1. Al4GeO8 (C2/m): rigid-ion Morse (force field) (remark: without LO-TO splitting) highest zone-center phonon frequency 954 cm-1
2. ZrHfS3Te (Cm), 2D sheet, 3-layer: r2SCAN+D3(BJ) (remark: doubtful) electron affinity 5.09 eV
3. NbTaTiC3 (110) surface (I4mm), film 6.7 angstroms in thickness: DFT (PBE) density of states within about 0.2 eV of the Fermi level 0.246 states/eV per atom
4. tetragonal TlS (I4/mcm): optB86b-vdW volume 26.0 Å³/atom; vs observed: volume = 25.76 Å³/atom (diffraction)
5. Ag2ReCl6 (R-3): rev-vdW-DF2 calculated band gap 0.50 eV
6. Sc4Sb4SeS5Te6, 2D sheet: DFT (PBEsol) (remark: doubtful) electron affinity 4.76 eV
7. In3PAsSb (P3m1), neutral missing As atom, pure-element reservoirs, 24-atom supercell: PET-OMat-S (machine-learned potential) formation energy 1.90 eV
8. Mo5WTaP7 (P3m1), neutral missing Mo atom (site 3 of 5), pure-element reservoirs, 42-atom supercell: PET-OMat-S (machine-learned potential) formation energy 2.46 eV
9. In2AlPSb2 (Cm), (010) surface, 4.4 Å film: DFT (LDA) ionization energy 5.28 eV
10. Ti2LaKO6 (I-42m): DFT (LDA) mean electron effective mass 0.97 m_e
11. InLa6Mg (010) surface (Cm), film 3.8 angstroms in thickness: DFT (PBE) density of states within about 0.2 eV of the Fermi level 1.728 states/eV per atom
12. Mg3Sb2 (P-3m1), neutral Sb vacancy, 30-atom cell: DFT (PBE) (remark: doubtful: the moment doesn't fit the electron count, so bands are partly filled on this k-mesh) net spin moment of the cell 0.556 μB, largest spin moment on one atom 0.016 μB